First-principles data

## L12 Cu3Ag (No. 221)
optB86b-vdW results
Poisson's ratio (Hill average): 0.348
longitudinal speed of sound in a polycrystal: 4.552 km/s
transverse speed of sound in a polycrystal: 2.195 km/s
elastic Debye temperature: 311.6 K

## Hf7AlN2 (Fm-3m), on the lattice of Ti7AlN2
BEEF-vdW results
Poisson's ratio (Hill average): 0.325
longitudinal speed of sound in a polycrystal: 5.832 km/s
transverse speed of sound in a polycrystal: 2.967 km/s
elastic Debye temperature: 407.6 K

## MgHf3N (Pm-3m)
DFT-PBEsol results
Poisson's ratio (Hill average): 0.290
longitudinal speed of sound in a polycrystal: 4.716 km/s
transverse speed of sound in a polycrystal: 2.563 km/s
elastic Debye temperature: 329.4 K

## Ba3GeO5 (P-43m)
DFT-r2SCAN results
Poisson's ratio (Hill average): 0.351
longitudinal speed of sound in a polycrystal: 4.534 km/s
transverse speed of sound in a polycrystal: 2.170 km/s
elastic Debye temperature: 271.3 K

## Ir3GaC (No. 221)
DFT-PBEsol results
Poisson's ratio (Hill average): 0.421
longitudinal speed of sound in a polycrystal: 4.578 km/s
transverse speed of sound in a polycrystal: 1.689 km/s
elastic Debye temperature: 241.2 K

## CrCu3 (No. 139)
DFT-r2SCAN results
Poisson's ratio (Hill average): 0.317
longitudinal speed of sound in a polycrystal: 5.157 km/s
transverse speed of sound in a polycrystal: 2.667 km/s
elastic Debye temperature: 384.5 K

## Ba3TiO5 (No. 215)
DFT-PBEsol results
Poisson's ratio (Hill average): 0.370
longitudinal speed of sound in a polycrystal: 4.487 km/s
transverse speed of sound in a polycrystal: 2.035 km/s
elastic Debye temperature: 255.6 K

## rock-salt GaN (No. 225)
HSEsol+SOC results
Poisson's ratio (Hill average): 0.229
longitudinal speed of sound in a polycrystal: 8.093 km/s
transverse speed of sound in a polycrystal: 4.796 km/s
elastic Debye temperature: 756.9 K
lab value: GaN (P63mc): Poisson's ratio 0.18 (single crystal, 298 K), longitudinal speed of sound 7.8 km/s (from the single-crystal elastic constants), transverse speed of sound 4.44 km/s (from the single-crystal elastic constants); GaN (wurtzite, P63mc): Debye temperature 636 K (0 K, from elastic constants, derived from measured elastic constants)

## Sn4GaS8 (No. 216)
DFT-PBEsol results
Poisson's ratio (Hill average): 0.383
longitudinal speed of sound in a polycrystal: 3.780 km/s
transverse speed of sound in a polycrystal: 1.648 km/s
elastic Debye temperature: 194.4 K

## Rh7Ag (No. 225)
DFT-PBEsol results
Poisson's ratio (Hill average): 0.289
longitudinal speed of sound in a polycrystal: 5.955 km/s
transverse speed of sound in a polycrystal: 3.244 km/s
elastic Debye temperature: 448.6 K

## Ca2CrO3Cl (No. 129)
rVV10 results
Poisson's ratio (Hill average): 0.250

## Rb3CoH6 (No. 225)
DFT (LDA) results
Poisson's ratio (Hill average): 0.233
longitudinal speed of sound in a polycrystal: 4.047 km/s
transverse speed of sound in a polycrystal: 2.389 km/s
elastic Debye temperature: 326.3 K

## SrNiBr6 (No. 148)
DFT-HSE06 results
remark: doubtful: two programs disagree under PBEsol
Poisson's ratio (Hill average): 0.337
longitudinal speed of sound in a polycrystal: 2.663 km/s
transverse speed of sound in a polycrystal: 1.321 km/s
elastic Debye temperature: 142.2 K

## Pb3F4Br2 (P-3m1)
DFT-HSE06 results
remark: doubtful: two programs disagree under PBEsol
Poisson's ratio (Hill average): 0.285

## CrIr (No. 123)
GAM results
Poisson's ratio (Hill average): 0.220
longitudinal speed of sound in a polycrystal: 5.931 km/s
transverse speed of sound in a polycrystal: 3.553 km/s
elastic Debye temperature: 498.3 K

## SnGe (No. 216)
DFT-PBEsol results
Poisson's ratio (Hill average): 0.255
Vickers hardness (empirical estimate): 4.704 GPa
longitudinal speed of sound in a polycrystal: 4.123 km/s
transverse speed of sound in a polycrystal: 2.364 km/s
elastic Debye temperature: 256.0 K